DFT results

## triclinic Cu2Fe3VP6O24 (P1)
r²SCAN+U shifted to the HSE06 gap results
refractive index at 589 nm (at 51° from c): 1.98
refractive index at 589 nm (at 49° from a): 2.09
refractive index at 589 nm (at 31° from b): 2.16

## triclinic C18H14Cl2OTi (P-1)
r²SCAN+rVV10 shifted to the HSE06 gap results
refractive index at 589 nm (at 15° from a): 1.83
refractive index at 589 nm (at 29° from c): 1.94
refractive index at 589 nm (at 32° from b): 2.01

## KTlMo2O8 (P-3m1)
r²SCAN shifted to the HSE06 gap results
refractive index at 589 nm (across c): 1.89
refractive index at 589 nm (along c): 1.93

## rhombohedral Zr7Cs2CI18 (R-3)
r²SCAN shifted to the HSE06 gap with spin–orbit coupling results
refractive index at 589 nm (across c): 2.84
refractive index at 589 nm (along c): 2.79

## rhombohedral LaNaSeS (R3m)
r²SCAN+rVV10 shifted to the HSE06 gap results
refractive index at 589 nm (across c): 2.47
refractive index at 589 nm (along c): 2.33

## trigonal HfCaBr6 (P-31m)
r²SCAN+rVV10 shifted to the HSE06 gap results
refractive index at 589 nm (across c): 1.92
refractive index at 589 nm (along c): 1.99

## monoclinic Mo2ErSbO9 (C2/c)
r²SCAN shifted to the HSE06 gap results
refractive index at 589 nm (at 60° from c): 2.10
refractive index at 589 nm (along b): 2.11
refractive index at 589 nm (at 26° from a): 2.14

## triclinic C12H30N8O6Pt (P-1)
r²SCAN+rVV10 shifted to the HSE06 gap results
refractive index at 589 nm (at 26° from a): 1.58
refractive index at 589 nm (at 47° from c): 1.76
refractive index at 589 nm (at 40° from b): 2.04

## TlCeNbO5 (C2/c)
r²SCAN shifted to the HSE06 gap results
refractive index at 589 nm (nearly perpendicular to the bc plane): 2.03
refractive index at 589 nm (along b): 2.10
refractive index at 589 nm (at 4° from c): 2.17

## C6H9N7O3 (P-1)
r²SCAN+rVV10 shifted to the HSE06 gap results
refractive index at 589 nm (at 48° from b): 1.50
refractive index at 589 nm (at 38° from c): 1.82
refractive index at 589 nm (at 47° from a): 2.10

## trigonal ZnYRbBr6 (P312)
r²SCAN+rVV10 shifted to the HSE06 gap results
refractive index at 589 nm (across c): 1.84
refractive index at 589 nm (along c): 1.80

## Mn3Cr3Sn2O16 (Cm)
r²SCAN+U shifted to the HSE06 gap results
refractive index at 589 nm (at 30° from c): 2.37
refractive index at 589 nm (at 30° from a): 2.65
refractive index at 589 nm (along b): 2.73

## Cs2AgTaS4 (Fddd)
r²SCAN+rVV10 shifted to the HSE06 gap results
refractive index at 589 nm (along a): 2.25
refractive index at 589 nm (along b): 2.15
refractive index at 589 nm (along c): 2.13

## rhombohedral Sn3MnBr8 (R-3m)
r²SCAN+U+rVV10 shifted to the HSE06 gap results
refractive index at 589 nm (across c): 2.40
refractive index at 589 nm (along c): 2.28

## orthorhombic CeBaO2I (Cmcm)
r²SCAN+U shifted to the HSE06 gap results
refractive index at 589 nm (along a): 2.01
refractive index at 589 nm (along b): 1.94
refractive index at 589 nm (along c): 2.03

## (NH4)3KCu2Cl8·4H2O (P-4)
r²SCAN+rVV10 shifted to the HSE06 gap results
refractive index at 589 nm (across c): 1.68
refractive index at 589 nm (along c): 1.64

## orthorhombic CON6 (Pnma)
r²SCAN+rVV10 shifted to the HSE06 gap results
refractive index at 589 nm (along a): 1.97
refractive index at 589 nm (along b): 1.41
refractive index at 589 nm (along c): 2.18

## Tl2Sr3Br8 (C2/m)
r²SCAN shifted to the HSE06 gap with spin–orbit coupling results
refractive index at 589 nm (perpendicular to the ab plane): 1.83
refractive index at 589 nm (along b): 1.84
refractive index at 589 nm (along a): 1.85

## monoclinic FeCl2·2H2O (C2/m)
r²SCAN+U+rVV10 shifted to the HSE06 gap results
refractive index at 589 nm (along b): 1.70
refractive index at 589 nm (at 38° from a): 1.70
refractive index at 589 nm (at 46° from c): 1.79
lab value: refractive index = 1.702 (at 589 nm, greatest principal value, optical data)

## monoclinic Cs4CmO4 (C2/m)
r²SCAN+rVV10 shifted to the HSE06 gap results
refractive index at 589 nm (at 32° from a): 1.90
refractive index at 589 nm (at 26° from b): 1.97
refractive index at 589 nm (at 54° from c): 2.28

## monoclinic MgSrP3O2N5 (P2_1/c)
r²SCAN shifted to the HSE06 gap results
refractive index at 589 nm (along b): 1.88
refractive index at 589 nm (at 12° from c): 1.89
refractive index at 589 nm (at 16° from a): 1.91

## TiNbO4 (Cm)
r²SCAN+U shifted to the HSE06 gap results
refractive index at 589 nm (at 43° from c): 1.99
refractive index at 589 nm (at 3° from b): 2.35
refractive index at 589 nm (at 19° from a): 2.59

## Rb2WI2Br4 (I4/mmm)
r²SCAN+U+rVV10 shifted to the HSE06 gap results
refractive index at 589 nm (across c): 2.38
refractive index at 589 nm (along c): 2.23

## monoclinic NpCe2Na3S6 (C2/m)
r²SCAN shifted to the HSE06 gap results
refractive index at 589 nm (perpendicular to the ab plane): 2.16
refractive index at 589 nm (along b): 2.52
refractive index at 589 nm (along a): 2.52

## C30H34 (P-1)
r²SCAN+rVV10 shifted to the HSE06 gap results
refractive index at 589 nm (at 17° from a): 1.58
refractive index at 589 nm (at 35° from b): 2.08
refractive index at 589 nm (at 51° from c): 2.93

## Tl3Cu3V2S8 (C2)
r²SCAN shifted to the HSE06 gap results
refractive index at 589 nm (perpendicular to the ab plane): 3.01
refractive index at 589 nm (along a): 3.08
refractive index at 589 nm (along b): 3.23

## orthorhombic VFeMg6O8 (Cmmm)
r²SCAN+U shifted to the HSE06 gap results
refractive index at 589 nm (along a): 1.87
refractive index at 589 nm (along b): 1.86
refractive index at 589 nm (along c): 1.85

## rhombohedral ErLiSe2 (R-3m)
r²SCAN shifted to the HSE06 gap results
refractive index at 589 nm (across c): 2.65
refractive index at 589 nm (along c): 2.50

## orthorhombic AuRb4H3 (Pmmm)
r²SCAN+rVV10 shifted to the HSE06 gap results
refractive index at 589 nm (along a): 1.93
refractive index at 589 nm (along b): 1.90
refractive index at 589 nm (along c): 1.88

## triclinic V4O7F5 (P1)
r²SCAN+U shifted to the HSE06 gap results
refractive index at 589 nm (at 39° from a): 2.05
refractive index at 589 nm (at 27° from c): 2.29
refractive index at 589 nm (at 39° from b): 2.53

## orthorhombic InB4O7 (Pmn2_1)
r²SCAN shifted to the HSE06 gap results
refractive index at 589 nm (along a): 1.40
refractive index at 589 nm (along b): 0.56
refractive index at 589 nm (along c): 0.81

## monoclinic NaCeO5P (C2/c)
r²SCAN shifted to the HSE06 gap results
refractive index at 589 nm (nearly perpendicular to the bc plane): 1.73
refractive index at 589 nm (along b): 1.76
refractive index at 589 nm (at 6° from c): 1.94